First-principles data

At the HSE06 level, the (11-20) WRuB4 surface (space group No. 187) (film 8.7 angstroms in thickness) (remark: doubtful: it includes the strain energy of another functional's geometry) shows a surface formation energy of 3.22 J/m².

At the vdW-DF3-opt1 level, the (110) Sc2Ag2Al surface (space group No. 65) (film 12.6 angstroms in thickness) shows a work function of 3.49 eV.

According to LDA, AgTeF6 (space group No. 225) has a density of states N(E) averaged over approximately EF ± 0.4 eV of 0.164 states/eV per atom.

In the lab, bulk As (grey amorphous) shows a band gap of 1.2 eV (300 K). According to HSEsol, an atomically thin sheet of gray As (2 monolayers) has a computed VBM–CBM gap of 1.41 eV.

At the BEEF-vdW level, Zn_Al (3-fold site) in Ba2Sr3Al5Sn (space group No. 187) (1 out of 20) (remark: doubtful) shows a density of states N(E) averaged over approximately EF ± 0.4 eV of 0.412 states/eV per atom.

According to LDA, Zn_Fe (next to 4 Fe and 4 Sn) in Fe3Sn (space group No. 225) (with 16.7% zinc) has a density of states N(E) averaged over approximately EF ± 0.4 eV of 0.958 states/eV per atom, a spin polarization near the Fermi level of -44.32 %, a total magnetization of the cell of 10.77 μ_B and a largest on-site spin moment of 2.281 μ_B.

In experiments on FeB (Pnma), the ordered moment is 1.1 μB (for Fe, 4 K, magnetisation). At the rMS-RPBEl level, FeB (space group No. 63) shows a density of states N(E) averaged over approximately EF ± 0.4 eV of 0.627 states/eV per atom, a spin polarization near the Fermi level of -41.31 % and a largest on-site spin moment of 1.442 μ_B.

According to rVV10, Ca_Bi in GeBi2Te4 (space group No. 166) (1 out of 8) has a substitutional energy of -2.13 eV.

According to PBEsol, YSeF (space group No. 129) has a compression modulus of 101 GPa.

According to HSEsol, a neutral Hg vacancy in Pd5HgSe (space group P4/mmm) (28-atom cell) has a density of states N(E) averaged over approximately EF ± 0.4 eV of 0.287 states/eV per atom.

At the v2-sregTM level, the (100) surface of Ba2TiSe4 (space group I4/mmm) (12.3 Å film) (remark: doubtful: the cell's symmetry or starting geometry may have kept it from a lower structure) shows an E_vac − E_VBM of 4.38 eV.

According to BEEF-vdW, Zr_Mo in rocksaline MgMoN2 (1 out of 8) has a substitutional energy of -0.26 eV.

At the SevenNet-0 (machine-learned potential) level, Co_In in ε-In2S3 (1 out of 12) shows a substitutional energy of 1.50 eV.

According to LDA, the (010) surface of In3Ga2Te5 (space group C2/m) (8.5 Å film) (remark: doubtful: it includes the strain energy of another functional's geometry) has a surface formation energy of 0.47 J/m².

According to WC, the (101) NaFeP surface (space group No. 129) (film 9.8 angstroms in thickness) (remark: doubtful: the result may owe much to the strain of another method's geometry) has a magnetization M of 0.49 μB/atom.

According to r2SCAN, ScZn2 (space group P6/mmm) has a volume of 17.1 Å³/atom.